Computed values

GGA-PBEsol predicts that Pd2Si (palladium silicide) (P4/nmm, No. 129) has a cell volume per atom of 14.3 A^3/atom. Measurements on Pd2Si (P-62m) find a volume of 13.94 Å³/atom (diffraction).
MACE-MPA-0 (machine-learned potential) gives In2Sn2BiSb (Pm) a cell volume per atom of 30.6 A^3/atom.
GGA-PBEsol predicts that arsenic at the oxygen position in Ba2O6ReYb (Fm-3m, No. 225) (1 out of 24) (remark: doubtful: the run may have ended in a false, metastable or unconverged electronic or spin state) has a density of electronic states g(E) within roughly 0.4 eV on either side of the Fermi level of 0.976 states/eV per atom.
PET-OMat-S (machine-learned potential) predicts that Ag2LaZn (R-3m, No. 166) has a Hill-averaged shear modulus GH of 16.89 GPa, an E_VRH of 46.29 GPa, an elastic constant C11 of 97.72 GPa, an elastic constant C12 of 58.40 GPa, an elastic constant C13 of 42.77 GPa and an elastic constant C33 of 68.26 GPa.
PBEsol+DMFT gives V2W3N5 (P-6m2) a highest long-lived on-site d-electron moment in the paramagnetic (PM) phase of 0.073 μB and a maximum instantaneous local moment of a d shell of 1.682 μB.
PBEsol+SOC predicts that a (101)-oriented surface of U3Si (triuranium silicide) (I4/mcm, No. 140) (d_slab = 7.3 Å) (remark: doubtful: it includes the strain energy of another functional's geometry) has a surface formation energy of 2.04 J m-2.
HSE gives Na2NiO4Pb (P2/m, No. 10) a calculated maximum gap around the Fermi energy of 2.069 eV, a calculated HOMO-LUMO gap of 2.069 eV and a maximum spin magnetic moment on a single atom of 1.744 μB.
PBEsol+U gives a neutral O interstitial in MnCr2Se4 (Fd-3m) (28-atom cell) a net spin magnetic moment per cell of 44 μB and a maximum spin magnetic moment on a single atom of 4.479 μB.
GGA-PBEsol predicts that zirconium at the aluminum position in θ-Al2Cu (I4/mcm, No. 140) (25% Zr doping) has a density of electronic states g(E) within roughly 0.4 eV on either side of the Fermi level of 0.515 states/eV per atom.
HSE predicts that the (101) surface of δ′-Ti2N (I41/amd) (11.2 Å film) (remark: doubtful: it includes the strain energy of another functional's geometry) has a surface formation energy of 2.68 J m-2.
GGA-PBEsol predicts that Zr substituting for Rh in Rh (Fm-3m) (1 in 27) has an energy of substitution of -2.20 eV.
PBEsol+U gives Sb substituting for Se (next to 1 Mg and 3 Zn) in Mg2Zn2Se3Te (Cm) (1 in 12) a net spin magnetic moment per cell of 0.994 μB and a maximum spin magnetic moment on a single atom of 0.214 μB.
HSE gives a neutral vacant magnesium site (site 2 of 2) in ordered Mg0.5Zn0.5O (P-421m, No. 113) (32-atom simulation cell, with respect to the elemental phases) a formation energy of 8.62 eV.
mBEEF predicts that a neutral Sb interstitial in InGa5Sb6 (R3) (24-atom cell) has a calculated HOMO-LUMO gap of 0.000 eV.
GGA-PBEsol predicts that Ca2Rh(101) surface (I4/mcm, No. 140) (d_slab = 4.6 Å) has an electron work function of 2.91 eV.
PET-OMat-S (machine-learned potential) gives a neutral vacant arsenic site (site 1 of 5) in AlAs5In5Sb (P3m1, No. 156) (36-atom simulation cell, with respect to the elemental phases) a formation energy of 2.09 eV.
r²SCAN predicts that Ga substituting for In (site 3 of 3) in Sc3In5 (Cmmm) (1 in 20) has a density of electronic states g(E) within roughly 0.4 eV on either side of the Fermi level of 0.566 states/eV per atom.
r²SCAN predicts that Cu2NiRh (C2/m, No. 12) has an enthalpy of formation of 0.06 eV per atom.
rVV10 gives I2La2Pb (P-3m1, No. 164) an enthalpy of formation of -1.34 eV per atom.
TM gives Au4Bi2In3Sb3 (Cm, No. 8) a density of electronic states g(E) within roughly 0.4 eV on either side of the Fermi level of 0.371 states/eV per atom.
r2SCAN+D3(BJ) predicts that AgF2 (silver(II) fluoride) (Immm, No. 71) has a unit-cell edge length a of 3.412 angstrom, a cell parameter along the b axis of 4.443 angstrom, a unit-cell edge length c of 5.439 angstrom, a theoretical density of 5.875 g/cm³, an average nearest-neighbor distance of 2.118 angstrom and an avg. distance from F to its 2 NNs of 2.118 angstrom. In the lab, AgF2 (orthorhombic, Pbca) shows a density of 5.942 g/cm³.
GGA-PBEsol predicts that hydrogen at the oxygen position (5-fold site) in LaFeO3 (lanthanum ferrite) (Pnma, No. 62) (1 out of 24) has a unit-cell edge length a of 5.402 angstrom, a cell parameter along the b axis of 7.515 angstrom, a unit-cell edge length c of 5.468 angstrom, a ⟨dNN⟩ (dopant site, 2-fold coordination) of 1.793 angstrom and a relative variation of the volume per atom of -0.280 %.
r²SCAN predicts that Mg3Ga (R-3m) has a unit-cell edge length a of 6.100 angstrom and a unit-cell edge length c of 29.84 angstrom.
r2SCAN+rVV10 predicts that scandium at the lead position in tetragonal lead titanate (1 out of 8) has a net spin magnetic moment per cell of 1 μB and a maximum spin magnetic moment on a single atom of 0.149 μB.